According to RPBE, MgCo6Ge6 [P6/mmm] (remark: doubtful: it includes the strain energy of another functional's geometry) has a heat of formation of -0.2 eV per atom. At the PET-OMat-S (machine-learned potential) level, Hf3W3C5 [Cm, No. 8] shows a compression modulus of 228 GPa. At the PBEsol level, As_{Se} (site 1 of 4) in a sheet of Sn2GeS2Se4 (As doping level: 8.33%) shows a theoretical energy gap between occupied and unoccupied states of 0.000 eV. At the r2SCAN level, titanium(III) oxychloride [Pmmn, No. 59] shows a DOS within ~0.2 eV of EF of 0.519 states/eV per atom. According to r2SCAN, MgSn2GeO4 [Pm] (remark: doubtful: it includes the strain energy of another functional's geometry) has a mixing energy relative to MgSn3O4 and MgGe3O4 in the Amm2 structure of 8.951 meV per atom. According to r2SCAN+SOC, Na substituting for Hf in HfZrCN [R3m] (1 in 7) (remark: doubtful: it includes the strain energy of another functional's geometry) has a substitution energy of 3.8 eV. According to PBEsol, the (10-10) face of AuFeTe2 [P-3m1, No. 164] (10.7-Å-thick slab) (remark: doubtful) has a DOS within ~0.2 eV of EF of 1.010 states/eV per atom. According to optB88-vdW, a 2D sheet of P-copper tungsten sulfide (2 ML) has an energy of cleavage of 0.4 J m⁻². According to r2SCAN, molybdenum monoboride [C2/c, No. 15] has a DOS within ~0.4 eV of EF of 0.411 states/eV per atom. At the r2SCAN level, a 2D sheet of scandium(III) telluride [R-3m, No. 166] (3 ML) shows a theoretical bandgap of 0.6 eV. At the PBEsol level, the (010) face of CsInTe3 [P2_1/c, No. 14] (6.6-Å-thick slab) shows an electron affinity (EA) of 2.9 eV. At the r2SCAN level, C15 HfMo2 shows a DOS within ~0.4 eV of EF of 0.536 states/eV per atom. According to PBE, a 2D sheet of HfGeSe3S has a mean nearest-neighbour (NN) spacing of 2.573 angstrom, a thickness between the outermost atoms of 3.255 angstrom, a lattice parameter a of 7.140 angstrom, a b-axis lattice constant of 13.05 angstrom, an average nearest-neighbor distance around Ge (CN = 6) of 2.587 angstrom and an average nearest-neighbor distance around Hf (CN = 6) of 2.649 angstrom. At the r2SCAN+D3(BJ) level, the (11-20) surface of MgCd4Se5 [R3m] (6.5 Å film) (remark: doubtful: it includes the strain energy of another functional's geometry) shows a surface formation energy of 0.5 J m⁻². According to r2SCAN, the (100) surface of LiBiSeTe [Pmn21] (4.4 Å film) has a theoretical direct gap Eg,dir of 1.483 eV. At the PBEsol level, Ca_{Y} in YHfC4 [Pmmm, No. 47] (Ca doping level: 25%) shows a DOS within ~0.4 eV of EF of 0.216 states/eV per atom. According to PBEsol, TiSiN2O [Cc, No. 9] (remark: doubtful) has a directional harmonic mean hole mass ⟨1/mh*⟩⁻¹ of 2.223 m_e. At the PET-OMat-S (machine-learned potential) level, Hf2TiCN2 [P3m1] shows a Voigt–Reuss–Hill shear modulus of 155.6 GPa, a VRH Young's modulus of 385.1 GPa, a second-order elastic constant C11 of 445.9 GPa, a second-order elastic constant C12 of 140.6 GPa, a second-order elastic constant C13 of 149.1 GPa and a second-order elastic constant C33 of 430.8 GPa. According to PBE+D3(BJ), a neutral Se vacancy (site 6 of 6) in Ga5Al3Se6S2 [P3m1] (48-atom cell) has a mean radial shift ⟨Δr⟩ of the defect's first neighbours (negative if inward) of -0.379 angstrom and a maximum host-atom displacement of 0.383 angstrom. According to PBE, WMoGe2Si2 [C2/m, No. 12] has a DOS within ~0.2 eV of EF of 0.152 states/eV per atom. At the LDA level, SnGeSe2 [Pmc2_1, No. 26] shows a theoretical widest band gap in the vicinity of the Fermi level of 0.545 eV and a theoretical energy gap between occupied and unoccupied states of 0.545 eV. According to LDA, the (11-20) face of V2CO [R-3m, No. 166] (8.7-Å-thick slab) has a DOS within ~0.2 eV of EF of 0.658 states/eV per atom. According to LDA, the (0001) face of tellurium-I (6.0-Å-thick slab) has a surface formation energy of 0.3 J m⁻². According to SevenNet-0 (machine-learned potential), neutral Hf_{i} in HfWN [P31m, No. 157] (27-site supercell, all Δμ = 0 relative to the elemental phases) has a formation enthalpy of 4.3 eV. According to PET-OMat-S (machine-learned potential), Hf4CN [Cmmm, No. 65] has an average volume per atom of 16 Å³ per atom. At the PBE level, sodium bismuth sulfide [Fdd2, No. 43] shows a lattice parameter a of 8.132 angstrom, a b-axis lattice constant of 11.79 angstrom, a c of 8.163 angstrom, a mass density of 5.024 g/cc, a mean nearest-neighbour (NN) spacing of 2.721 angstrom and a separation of the closest pair of atoms of 2.670 angstrom. At the HSE03 level, MgCdAl2In2S8 [Imm2, No. 44] (remark: doubtful: it includes the strain energy of another functional's geometry) shows a mixing energy relative to MgCdIn4S8 and MgCdAl4S8 in the F-43m structure of 17.84 meV per atom. According to MACE-MPA-0 (machine-learned potential), RuCoAl2 [P4/mmm, No. 123] (remark: without LO-TO splitting) has an ω_max(Γ) of 356 cm⁻¹. At the LDA level, Co2P [I4/mmm] (under +1.5% of biaxial strain in the (001) plane) shows a DOS within ~0.4 eV of EF of 0.618 states/eV per atom. According to PET-OMat-S (machine-learned potential), HfTi2NiSi4 [Pm, No. 6] has an isotropic aggregate VS of 2.819 km s⁻¹ and a θD from elastic constants of 377.8 K. At the PBE+D3(BJ) level, a 2D sheet of InGaSSe [R3m, No. 160] (3 ML) (remark: doubtful) shows an ionization energy of 5.7 eV. According to revPBE, the (001) face of tantalum disilicide [I4/mmm, No. 139] (8.2-Å-thick slab) has a theoretical bandgap of 0.0 eV. Experimentally, bulk TaSi2 (P6422) has a band gap of 0 eV (a metal, no gap).